First-principles data

Formula  Symmetry  Theory  Remark  Result  experiment
Gd2Hf2O7  Fd-3m  r²SCAN  -  ⟨q_Bader⟩(Gd) 2.21 e; ⟨q_Bader⟩(Hf) 2.72 e; ⟨q_Bader⟩(O) -1.41 e  -
PuVF₆  P1̄, #2  r2SCAN+U  -  splitting between the top valence band and the next same-spin band 0.08 eV  -
Ac₅Bi₂O₁₀Cl  C2/m, #12  r²SCAN  -  magnitude of the Cl quadrupole coupling constant 4.79 MHz; highest Cl NQR frequency 2.40 MHz  -
Ba₃SnP₃  Pnma, #62  r2SCAN+rVV10  -  main component V_zz of the EFG tensor at Sn -9.98 ×10²¹ V/m²; EFG asymmetry parameter η at the Sn site 0.37  -
Ag₄BiF₈  R3̄m, #166  r²SCAN  -  2p orbital population per F atom (occupied states) 5.7; mean energy of the filled fluorine 2p states measured from the Fermi level -4.09 eV  -
wurtzite CoO  -  r2SCAN+U  -  modulus of rigidity (G) 34.8 GPa; Young's modulus 96.6 GPa; Poisson coefficient 0.39; D_calc 5.21 g/cm³; incompressibility K 144 GPa; A^U 0.16  CoO (Fm-3m): shear modulus = 70 GPa, Young's modulus = 170 GPa (before the drop near the Néel temperature), density = 6.44 g/cm³ (single crystal, 298 K); CoO (cubic, Fm-3m): Poisson's ratio = 0.332 (293 K, polycrystal average from single-crystal data), bulk modulus = 185 GPa (polycrystal, 293 K)
Au4Zn2Sn3  C2/m  r²SCAN  -  bulk resistivity times mean free path along the axis where the product is largest 18.9 ×10⁻¹⁶ Ω m²  -
BaIn₂  Imma, #74  r²SCAN  metallic, and in good metals electrons carry most of the heat  Wiedemann–Franz estimate of κ_e at T = 300 K 16 W/mK; bulk-to-shear modulus ratio 1.39; P-wave velocity V_P 3.30 km s⁻¹; transverse sound velocity 2.00 km s⁻¹; mean sound speed 2.21 km s⁻¹; Debye temperature 206 K; minimum lattice contribution to the thermal conductivity 0.40 W/mK  -
Sr₂Eu(AsO₄)₂  R3̄m, #166  r²SCAN  -  4p orbital population per As atom (occupied states) 1.2; mean energy of the filled arsenic 4p states measured from the Fermi level -9.03 eV; 2p orbital population per O atom (occupied states) 4.8; mean energy of the filled oxygen 2p states measured from the Fermi level -6.59 eV  -
SrAcAgS₃  Cmcm, #63  r2SCAN+rVV10  -  hole eff. mass (a direction) 1.4 m₀; effective mass of holes in the b direction 1.8 m₀; effective hole mass along the crystallographic c axis 2.4 m₀  -
NiGaAs  F4̄3m, #216  r²SCAN  metallic, and in good metals electrons carry most of the heat  Wiedemann–Franz estimate of κ_e at T = 300 K 43 W/mK; bulk-to-shear modulus ratio 3.46; P-wave velocity V_P 4.78 km s⁻¹; transverse sound velocity 2.18 km s⁻¹; mean sound speed 2.46 km s⁻¹; Debye temperature 295 K; minimum lattice contribution to the thermal conductivity 0.83 W/mK  -
C12H9BrO  Cc  r2SCAN+rVV10  -  atomic volume 10.6 Å³/atom  volume = 11.15 Å³/atom (150 K, diffraction)
CrTa₂O₅N  P1, #1  r2SCAN+U  -  effective hole mass along a direction tilted 6° from the normal to the b–c plane 3.4 m₀; effective hole mass 11° away from the [011] direction 18 m₀  -
CaYNi₂  Amm2, #38  r²SCAN  -  Bader volume averaged over Ca sites 14.5 Å³; Bader volume averaged over Y sites 18.5 Å³; Bader volume averaged over Ni sites 25.2 Å³  -
YPtGe₂  Immm, #71  r²SCAN  metallic, and in good metals electrons carry most of the heat  bulk-to-shear modulus ratio 2.10; P-wave velocity V_P 4.66 km s⁻¹; transverse sound velocity 2.52 km s⁻¹; mean sound speed 2.81 km s⁻¹; Debye temperature 312 K; minimum lattice contribution to the thermal conductivity 0.75 W/mK  -
HoAuAl  Pnma, #62  r²SCAN  -  density of states at the Fermi level with spin-orbit coupling 0.50 per eV per atom  -